DFT results

Zr2GaSi3 in C2/m
functional: PET-OMat-S (machine-learned potential)
G$_{Hill}$: 76.10 GPa
VRH Young's modulus: 186.6 GPa

ordered Zr$_{0.5}$Ti$_{0.5}$N in P4/mmm, -0.8% (001) biaxial strain
functional: PBEsol
lowest Γ-point phonon frequency excluding acoustic modes (imaginary reported as negative): 229.0 1/cm

LiLa$_2$FeO$_6$ in R$\bar{3}$, -1.2% (0001) biaxial strain
functional: r2SCAN
magnetization M: 0.30 Bohr magnetons per atom

tantalum diboride (TaB$_2$) in P6$_3$/mmc
functional: rev-vdW-DF2
D(E) averaged from about 0.4 eV below to about 0.4 eV above E$_F$: 0.095 states/eV per atom

NbReS$_4$, 2D form
functional: PBEsol
average electron effective mass: 0.90 m₀

HfTiVN3 in P3m1
functional: WC
remark: doubtful
volume: 9.9 Å^3/atom

zinc-blende InP in F-43m, +0.75% uniaxial strain along [110]
functional: PET-MAD-S 1.6 (machine-learned potential)
volume: 25.8 Å^3/atom
lab value: unstrained InP (F-43m): volume 25.41 Å³/atom (diffraction)

Y$_2$Sc$_2$AlN$_5$ in Cm
functional: r2SCAN+rVV10
theoretical E$_{gap}$: 0.84 eV

ordered HgS$_{0.5}$Se$_{0.5}$ in R$\bar{3}$m
functional: rVV10
remark: without LO-TO splitting
highest Γ-point phonon frequency: 173 1/cm

titanium orthosilicate (TiSiO$_4$) in P$\bar{3}$m1
functional: PBEsol
harmonic mean of the directional hole effective masses: 1.127 m₀

B1 zinc(II) oxide
functional: GW (G₀W₀@PBE)
theoretical smallest valence-to-conduction band gap at the same k-point: 2.933 eV
lab value: ZnO (wurtzite, P63mc): band gap 3.2 eV

ordered Ga$_{0.5}$Al$_{0.5}$N in P4/mmm
functional: PBE
C$_{33}$: 365.8 GPa
C$_{44}$: 247.0 GPa

cubic BAs in F-43m
functional: GFN1-xTB (tight binding)
harmonic mean of the directional hole effective masses: 0.203 m₀

LaScTa2O8 in Cm, No. 8, (001) biaxial strain, ε = +1%
functional: PBEsol
theoretical smallest valence-to-conduction band gap at the same k-point: 3.661 eV

ordered Hf$_{0.5}$Zr$_{0.5}$O$_2$ in P$\bar{4}$m2
functional: GW (G₀W₀@PBEsol)
theoretical smallest valence-to-conduction band gap at the same k-point: 6.053 eV

GaVC2 in P63mc
functional: PBE
lowest Γ-point phonon frequency excluding acoustic modes (imaginary reported as negative): 81.08 1/cm

Ba$_2$MnOF$_6$ in Cc
functional: r2SCAN
theoretical band gap on the k-point mesh, which may exceed the true gap (0 if below 0.1 eV): 1.13 eV

HfWO4 in Pc
functional: PBEsol
lattice constant a: 5.013 Å
b-axis length: 5.014 Å
lattice parameter c: 5.298 Å
crystal density: 10.89 g/cc
average nearest-neighbor distance: 2.038 Å
∠(a, c) of the conventional cell: 102.5 degrees

BaTiO3 in P4mm, on the lattice of PbTiO3
functional: PBE
average nearest-neighbor distance: 2.044 Å

AlB$_3$N$_3$P in Pmm2
functional: GFN1-xTB (tight binding)
lowest Γ-point phonon frequency excluding acoustic modes (imaginary reported as negative): -243.2 1/cm

SiCO4 in C2221
functional: PBE+D3
average electron effective mass: 0.57 m₀

SiSn in R3m, -2% biaxial strain in the (0001) plane
functional: GFN1-xTB (tight binding)
E$_{strained}$ − E$_{unstrained}$: 7.719 meV atom⁻¹
mean in-plane stress σ$_∥$ (positive = tensile): -2.283 GPa

Ba2SO in P4/mmm
functional: r2SCAN
volume: 28.0 Å^3/atom

willemite-II Si3N4 in I-43d, +1.12% shear strain between [001] and [110]
functional: PBE
E$_{strained}$ − E$_{unstrained}$: 0.813 meV atom⁻¹
shearing stress: 2.354 GPa